Computed values

[r2SCAN+D3(BJ)] AuPS2 (Pm): volume = 21.8 Å³/atom
[hybrid DFT (HSE06)] Cl5 Fr4 I1 K2 (P3̄m1): volume = 43.5 Å³/atom
[PET-OMAD-S (machine-learned potential)] Ag1 Sc1 Te2 (P3̄m1): volume = 25.1 Å³/atom
[DFT (r2SCAN)] La2Au3CuAl4 (P-4m2): volume = 20.3 Å³/atom
[PET-OMAD-S+D3(BJ) (machine-learned potential)] Ag4 Cd2 Ge1 S8 Si1 (Pm): volume = 21.1 Å³/atom
[r2SCAN+rVV10+SOC] Pb1 Se1 Sn1 Te1 (C2): volume = 30.9 Å³/atom
[PET-MAD-S 1.6 (machine-learned potential)] Ca4 Se5 Y1 (I4/mmm): volume = 25.7 Å³/atom
[DFT-PBEsol] Cd4 Pt1 (I4/m): volume = 18.4 Å³/atom
[DFT-PBEsol] Lu6 Si1 Zn5 (Cmmm): volume = 19.9 Å³/atom
[DFT (r2SCAN)] Co2 Hf3 Rh1 (P4/mmm): volume = 16.4 Å³/atom
[DFT (r2SCAN)] Rh1 Sn2 (I4/mcm): volume = 19.7 Å³/atom [measured: volume = 19.25 Å³/atom (diffraction)]
[DFT-PBEsol] BaFe2Se4 (I4/m) (remark: not the ground state; doubtful): volume = 22.1 Å³/atom
[DFT-PBEsol] Mn3 Ni4 Pt4 (Immm): volume = 12.7 Å³/atom
[DFT-PBEsol] C1 Hf1 Ru6 Ti1 (F4̄3m): volume = 13.4 Å³/atom
[MACE-MPA-0 (machine-learned potential)] O6 Ti2 U1 (C2/m): volume = 12.8 Å³/atom [measured: volume = 12.45 Å³/atom (diffraction)]
[DFT (r2SCAN)] Al2 Au3 (R3̄m): volume = 17.0 Å³/atom
[SevenNet-l3i5 (machine-learned potential)] karelianite (V₂O₃): volume = 10.7 Å³/atom [measured: volume = 9.91 Å³/atom (diffraction)]
[DFT (r2SCAN)] Sc2RuZn2 (I4/mmm): volume = 16.9 Å³/atom
[DFT-PBEsol] Ag2 C1 Ca4 N1 (Amm2): volume = 20.4 Å³/atom
[DFT (LDA)] alpha-SnO: volume = 16.7 Å³/atom [measured: volume = 18.13 Å³/atom (296 K, diffraction)]
[DFT (r2SCAN)] Co1 Fe4 Ni3 Pt4 (Imm2): volume = 12.8 Å³/atom
[DFT (r2SCAN)] Br1 Cl5 Rb2 Sn1 (I4mm): volume = 30.3 Å³/atom
[DFT-PBEsol] La1 Ni1 Pd1 Sb2 (P4/nmm): volume = 20.8 Å³/atom
[DFT-PBEsol] Zn2SnGeAs4 (I-4): volume = 23.7 Å³/atom
[PET-OMat-S (machine-learned potential)] Ga1 Pd6 W1 (P4/mmm): volume = 15.2 Å³/atom
[hybrid DFT (HSE06)] Fe1 Ge2 (P4₂/mnm): volume = 16.1 Å³/atom
[SevenNet-0 (machine-learned potential)] Cd1 Mg2 S4 Zn1 (Cm): volume = 23.1 Å³/atom
[DFT (r2SCAN)] Cs1 In2 K1 O2 (P1): volume = 25.9 Å³/atom
[hybrid DFT (HSE06)] Au2 Bi1 In1 (P6̄m2): volume = 24.1 Å³/atom
[SevenNet-l3i5 (machine-learned potential)] Ca2 O4 Pb1 (Fmmm): volume = 15.6 Å³/atom [measured: Ca2 O4 Pb1 (Pbam): volume = 13.73 Å³/atom (diffraction)]
[DFT-PBEsol] Co4 Ni5 Pt1 (Amm2) (remark: doubtful: it relaxed to a cell whose proportions differ from the given one's by over 8%): volume = 10.9 Å³/atom
[DFT-PBEsol] As3 Ca2 Fe2 P1 Rh2 (C2): volume = 16.4 Å³/atom